Simulation summary

Within DFT-PBEsol, InAl5AsSb5 (space group P3m1) (+3% biaxial strain in the (11-20) plane) is found to have a volume of 30.2 Å³ per atom.
Within DFT-PBEsol, NbP4 (space group #15) is found to have an elastic Debye temperature of 487.1 K.
K2TeBr4I2 (space group #87) ((001) biaxial strain, ε_∥ = +3%, ε_⊥ = 0) was studied in DFT (LDA), where its theoretical band gap equals 1.86 eV.
SbInF6 (space group #148) was studied in DFT (LDA), where its theoretical smallest direct gap equals 3.380 eV.
Within DFT (LDA), CoAlSi (space group #11) (at a pressure of 6 GPa) is found to have a lowest optical phonon at the zone centre (negative if imaginary) of 189.0 cm⁻¹.
LaAg3Zn (space group Cm) was studied in PET-OMat-S (machine-learned potential), where its volume equals 21.8 Å³ per atom.
Within DFT-r2SCAN, ordered AlAs0.8Sb0.2 (space group #82) ([001] axis strained uniaxially by -1.6%) is found to have a volume of 23.9 Å³ per atom.
Within DFT-HSE06, CdAlSiN3 (space group #4) (+3% equibiaxial strain in (100)) (remark: without LO-TO splitting) is found to have a highest zone-center phonon frequency of 879 cm⁻¹.
Within rVV10, SnC2N2Te2 (space group P-1) (remark: without LO-TO splitting) is found to have a highest zone-center phonon frequency of 2070 cm⁻¹.
Within PET-OMat-S (machine-learned potential), TiIr (space group Pnma) is found to have a formation energy of -0.82 eV per atom.
Within DFT-PBEsol, Cs5AuI4 (space group #139) is found to have a volume of 54.0 Å³ per atom.
ordered Mg0.4Zn0.6S0.6Te0.4 (space group #160) ([1-100] axis strained uniaxially by +2%) was studied in PET-OMat-S (machine-learned potential), where its lowest optical phonon at the zone centre (negative if imaginary) equals 25.87 cm⁻¹.
TiTaCo2Si2 (space group #38) was studied in DFT-HSE06, where its theoretical band gap equals 0.00 eV.
Within DFT-r2SCAN, In4LiI5 (space group #166) is found to have a formation energy of -0.78 eV per atom.
Within DFT-PBEsol, Au2AgGa (space group #166) is found to have a density of states within about 0.2 eV of the Fermi level of 0.305 states/eV per atom, a mean Fermi velocity of 9.570 10⁵ m/s, a Drude plasma energy (mean over directions) of 7.783 eV, a Drude plasma energy (in the basal plane) of 7.753 eV, a Drude plasma energy (along c) of 7.842 eV and a resistivity times mean free path, ρλ (mean over directions) of 9.386 10⁻¹⁶ Ω m².
CsRb2Ir3S6 (space group #8) was studied in DFT-HSE06, where its volume equals 21.5 Å³ per atom.
Within MACE-MPA-0 (machine-learned potential), Na2TiCrSe4 (space group P2/m) is found to have a lowest optical phonon at the zone centre (negative if imaginary) of 46.06 cm⁻¹.
Within DFT-PBEsol, Mn3HgTe4 (space group #1) ([010] axis strained uniaxially by -1.5%) is found to have a highest zone-centre vibration of the computed cell of 206.8 cm⁻¹, a largest spin moment on one atom of 4.179 μB, an energy relative to the unstrained cell of 0.939 meV/atom and a uniaxial stress, positive in tension of -0.644 GPa.
MgScCu2 (space group #225) (-1% equibiaxial strain in (111)) was studied in DFT-r2SCAN, where its lowest optical phonon at the zone centre (negative if imaginary) equals 95.02 cm⁻¹.
Cd2GaAl2 (space group #10) was studied in DFT-r2SCAN, where its volume equals 19.7 Å³ per atom.
As measured, unstrained SnO2 (rutile, P42/mnm) has a highest zone-centre phonon of 779.2 cm⁻¹ (powder, Raman). Within DFT-PBEsol, rutile SnO2 (space group P42/mnm) (-2.4% biaxial strain in the (100) plane) (remark: without LO-TO splitting) is found to have a highest zone-center phonon frequency of 746 cm⁻¹.
Within PET-OMAD-S (machine-learned potential), MgCdZnTe3 (space group #8) is found to have a lowest optical phonon at the zone centre (negative if imaginary) of 40.88 cm⁻¹, a mean lattice thermal conductivity at 300 K of 5.206 W/(m K) and a mean lattice thermal conductivity at 300 K with a single isotope of each element of 5.314 W/(m K).
Within AM05, GeBiO2I (space group #107) (remark: without LO-TO splitting) is found to have a highest zone-center phonon frequency of 410 cm⁻¹.
CoCu5 (space group C2/m) was studied in r²SCAN+rVV10, where its net magnetic moment equals 0.31 μB per atom.